Simulation summary

We ran MACE-MPA-0 (machine-learned potential) on rhombohedral ZnB2SiO6 in R-3, #148 and found that its volume is 8.6 Å³/atom.

In the lab, NaBr (Fm-3m) at ambient pressure shows a volume of 26.65 Å³/atom (305 K, diffraction). When NaCl-type sodium bromide (under 3 GPa) is calculated with DFT (LDA), the volume is 22.2 Å³/atom.